Simulation summary

Ba2BiSbS6 (space group C2/m) | DFT (PBE) (remark: doubtful) | density of states within about 0.2 eV of the Fermi level 0.127 states/eV per atom
HfZr2CN2 (space group I4mm) | MACE-MPA-0 (machine-learned potential) | volume 12 Å³ per atom
Cd3F2Br2Cl2 (space group Fmmm), +1% uniaxial strain parallel to [010] | revPBE+D3 | volume 30 Å³ per atom
h-boron nitride (space group P63/mmc) | DFT-LDA (remark: doubtful) | hole mass (harmonic mean over directions) 0.955 m_e
MgCdSn2Se4 (space group Cmmm), +0.8% uniaxial strain along [001] | SevenNet-l3i5 (machine-learned potential) | volume 25 Å³ per atom
gallium monosulfide (GaS), isolated sheet | DFT (PBE) | ionization potential 6.3 eV
ZnCdMg2O4 (space group P3m1), P3m1 ordered phase, 30% dissimilar pairs | r2SCAN meta-GGA | density 4.673 g/cm³ | mean distance to the nearest neighbour 1.989 Å | lattice constant a 3.320 Å | lattice constant c 21.63 Å
PtNiCu2 (space group C2/m) | EAM (force field) | lowest optical phonon at the zone centre (negative if imaginary) 97.17 cm⁻¹
SnCs2Cl3I3 (space group R3m) | DFT (PBE) | energy of formation -1.3 eV per atom
SnZrHf2O8 (space group I-42m) | r2SCAN meta-GGA | volume 11 Å³ per atom
cubic perovskite SrNbO3 (space group Pm-3m) | DFT (PBEsol) | volume 13 Å³ per atom [experiment: SrNbO3 (Pnma): volume = 13.07 Å³/atom (diffraction)]
W3MoSe4Te4 (space group P3m1) | DFT (PBE) | calculated band gap 0.3 eV
InGaP2 (space group P4/mmm) | r2SCAN meta-GGA (remark: doubtful) | mean Fermi velocity 10.16 10⁵ m/s
omega-phase titanium | DFT (PBE) (remark: doubtful: the average over energy may be far from the value at the Fermi level itself, and can even change the other way) | density of states within about 0.2 eV of the Fermi level 0.977 states/eV per atom
SnPb2Se2Te (space group Imm2) | PET-OMat-S (machine-learned potential) | energy of formation -0.5 eV per atom
ZrHfMg2O6 (space group Fm-3m) | SCAN (remark: doubtful) | hole mass (harmonic mean over directions) 1.556 m_e
TiSi5C6 (space group P3m1) | DFT (PBEsol) (remark: doubtful) | static permittivity 14
α-quartz SiO2 (space group P3221), +1.6% biaxial strain in the (0001) plane, other dimensions held | DFT (PBEsol) | calculated band gap 5.8 eV [experiment: unstrained SiO2 (α-quartz, P3121): band gap = 8.9 eV]
Fe2AsBr (space group P-6m2) | DFT (PBE) | density of states within about 0.2 eV of the Fermi level 0.888 states/eV per atom | mean Fermi velocity 2.185 10⁵ m/s | spin polarisation near the Fermi level -48.56 % | largest spin moment on one atom 1.838 μB
PtCo (space group Pm-3m) | LAK | net moment 1.3 μB per atom [experiment: PtCo (tetragonal, P4/mmm): saturation moment per atom = 1.18 μB (low temperature)]
Ge2PBr, isolated sheet, uniaxial strain εxx = +1.2%, x ∥ shortest lattice vector | DFT-LDA | hole mass (harmonic mean over directions) 0.391 m_e
Nb3Zr5 (space group Pm), in the Ti5Nb3 lattice | DFT-LDA | density of states within about 0.2 eV of the Fermi level 1.021 states/eV per atom
Na5ClBr4 (space group I4/mmm) | PBEsol+D3 | volume 25 Å³ per atom
GaHg2AgO4 (space group P2/m) | MACE-MPA-0 (machine-learned potential) | lowest optical phonon at the zone centre (negative if imaginary) 49.94 cm⁻¹